Calculated properties

HISS gives In$_{6}$TiHfSc$_{4}$ in No. 139 an average volume per atom of 21.6 Å3/atom.

r2SCAN predicts that W$_{3}$TiN$_{4}$ in No. 187 has an average volume per atom of 10.0 Å3/atom.

r2SCAN+rVV10 gives Zn4SeS2Te in Pmm2 an average volume per atom of 22.2 Å3/atom.

PBEsol gives Pd$_{3}$Al in No. 221 an average volume per atom of 14.3 Å3/atom.

r2SCAN+D3(BJ) predicts that GeInSbSe in No. 156 has an average volume per atom of 29.6 Å3/atom.

r2SCAN gives Al$_{3}$SeS in No. 10 an average volume per atom of 20.5 Å3/atom.

HSE06 predicts that OsCeNaH$_{6}$ in No. 216 (at a pressure of 8 GPa) has an average volume per atom of 9.6 Å3/atom.

r2SCAN gives Al$_{2}$PtW in No. 123 an average volume per atom of 14.6 Å3/atom.

TM predicts that CoIrW$_{2}$ in No. 47 has an average volume per atom of 13.9 Å3/atom.

r2SCAN gives Na6In2As3P in Cm an average volume per atom of 25.6 Å3/atom.

r2SCAN predicts that ZrRuTe in F-43m (+0.8% uniaxial strain along [111]) has an average volume per atom of 20.8 Å3/atom.

OFR2 gives CaHN in No. 107 an average volume per atom of 11.5 Å3/atom.

rVV10 gives Sn2Ge2SeTe3 in R3m an average volume per atom of 30.4 Å3/atom.

LDA predicts that AgLiF$_{2}$ in No. 166 has an average volume per atom of 11.1 Å3/atom.

PBEsol predicts that Tl2PtBr4Cl2 in I4/mmm has an average volume per atom of 27.8 Å3/atom.

HSE06 gives Al$_{3}$Cu$_{2}$ in No. 139 an average volume per atom of 14.2 Å3/atom.

PBEsol predicts that β-silicon nitride (at a pressure of 6 GPa) has an average volume per atom of 10.2 Å3/atom. In the lab, Si3N4 (P63/m) at ambient pressure shows a volume of 10.40 Å³/atom (295 K, diffraction).

MACE-MPA-0 (machine-learned potential) gives Ni2AuSn2 in P3m1 (at 12 GPa) an average volume per atom of 16.1 Å3/atom.

PET-OMat-S (machine-learned potential) predicts that ScNbO4 in C2/c has an average volume per atom of 11.4 Å3/atom.

PET-MAD-S 1.6 (machine-learned potential) predicts that RbLiTa2O6 in Pmm2 has an average volume per atom of 12.9 Å3/atom.

LDA gives GaScN$_{2}$ in No. 65 an average volume per atom of 10.2 Å3/atom.

PET-OMat-S (machine-learned potential) gives Ti$_{5}$W in No. 12 an average volume per atom of 16.9 Å3/atom.

r2SCAN+rVV10 predicts that SnCdAg$_{2}$S$_{4}$ in No. 6 (+1.5% [100] uniaxial strain) has an average volume per atom of 24.4 Å3/atom.

PET-MAD-S 1.6 (machine-learned potential) predicts that CaCdZn2S4 in Amm2 has an average volume per atom of 23.5 Å3/atom.